First-principles data

We ran PBE0 on an In-for-Cu substitution in CuPN₂ (I4̄2d, tetragonal) (12.5% In doping) and found that its theoretical largest spacing between adjacent energy levels near the Fermi level is 1.700 eV and its theoretical energy separation between the highest filled and lowest empty states is 1.432 eV.
When a Zn-for-Ag substitution (site 2 of 2) in Ag₃NbSe₂Te₂ (Cmm2, orthorhombic) (substitution level 1/12) is calculated with revPBE0 (remark: doubtful), the theoretical largest spacing between adjacent energy levels near the Fermi level is 1.202 eV.
When Nb₂Ir₂GaBi (Fdd2, orthorhombic) is calculated with HSE, the theoretical largest spacing between adjacent energy levels near the Fermi level is 1.097 eV and the theoretical energy separation between the highest filled and lowest empty states is 1.097 eV.
We ran HSE on InGa₅As₃Sb₃ (Cm, monoclinic) and found that its theoretical largest spacing between adjacent energy levels near the Fermi level is 0.662 eV and its theoretical energy separation between the highest filled and lowest empty states is 0.662 eV.
When undoped Ga0.25Al0.75As (alloy, F-43m) is measured, the band gap is 2.0 eV (300 K, indirect, Schottky barrier photoresponse). We ran GGA-PBEsol on a neutral Al-on-As antisite defect (site 1 of 8) in ordered Ga₀.₂₅Al₀.₇₅As (Cm, monoclinic) (supercell of 32 atoms) (remark: doubtful) and found that its theoretical largest spacing between adjacent energy levels near the Fermi level is 0.263 eV.
When a Zn-for-Ag substitution in MgAg₂SiTe₄ (I4̄2m, tetragonal) (substitution level 1/8) is calculated with HSE, the theoretical largest spacing between adjacent energy levels near the Fermi level is 1.204 eV and the theoretical energy separation between the highest filled and lowest empty states is 0.000 eV.
When a Sr-for-Ca substitution (8-fold site) in Ca₃C₃Cl₂ (Cmcm, orthorhombic) (substitution level 1/12) is calculated with B3PW91, the theoretical largest spacing between adjacent energy levels near the Fermi level is 2.434 eV and the theoretical energy separation between the highest filled and lowest empty states is 2.434 eV.
When a neutral Cs monovacancy in Cs₂PdI₂Br₄ (I4/mmm, tetragonal) (supercell of 36 atoms) is calculated with GAM, the theoretical largest spacing between adjacent energy levels near the Fermi level is 0.806 eV and the theoretical energy separation between the highest filled and lowest empty states is 0.000 eV.
In the lab, BiInS3 (Pnma) shows a band gap of 1.3 eV (film, 500 nm, optical absorption). We ran r2SCAN+D3(BJ)-ATM+SOC on As substituting for Bi in BiInS3 (Pnma) (1 in 8) and found that its theoretical largest spacing between adjacent energy levels near the Fermi level is 1.490 eV and its theoretical energy separation between the highest filled and lowest empty states is 1.490 eV.
When a neutral Sc vacancy (next to 3 Se and 3 Te) in ScSbSe2Te (P1) (40-atom cell) is calculated with HSE06+D3(BJ) (remark: doubtful), the theoretical largest spacing between adjacent energy levels near the Fermi level is 0.496 eV.
In the lab, SnO2 (tetragonal, P42/mnm) shows a band gap of 3.6 eV. When cubic SnO₂ (Pa3̄, cubic) is calculated with vdW-DF-C09, the theoretical largest spacing between adjacent energy levels near the Fermi level is 0.365 eV and the theoretical energy separation between the highest filled and lowest empty states is 0.365 eV.
We ran HSE06+D3(BJ) on neutral He in an interstitial position in TeBr₄ (C2/c, monoclinic) (supercell of 30 atoms) and found that its theoretical largest spacing between adjacent energy levels near the Fermi level is 2.930 eV and its theoretical energy separation between the highest filled and lowest empty states is 2.930 eV.
When TiO2 (phase not stated) is measured, the band gap is 3.0 eV (bulk). When TiO₂ (I4/m, tetragonal) is calculated with GW (G₀W₀@r2SCAN), the theoretical largest spacing between adjacent energy levels near the Fermi level is 3.274 eV and the theoretical energy separation between the highest filled and lowest empty states is 3.274 eV.
When undoped CaTiO3 (Pnma) is measured, the band gap is 3.3 eV (powder, diffuse reflectance). We ran HSE on an As-for-O substitution (5-fold site) in perovskite CaTiO₃ (Pnma, orthorhombic) (substitution level 1/24) (remark: doubtful) and found that its theoretical largest spacing between adjacent energy levels near the Fermi level is 1.343 eV.
When Cd7HgS4Se4 (P1) is calculated with HSEsol, the theoretical largest spacing between adjacent energy levels near the Fermi level is 1.413 eV and the theoretical energy separation between the highest filled and lowest empty states is 1.413 eV.
When Sr₂OI₂ (Ibam, orthorhombic) is calculated with HSE, the theoretical largest spacing between adjacent energy levels near the Fermi level is 4.431 eV and the theoretical energy separation between the highest filled and lowest empty states is 4.431 eV.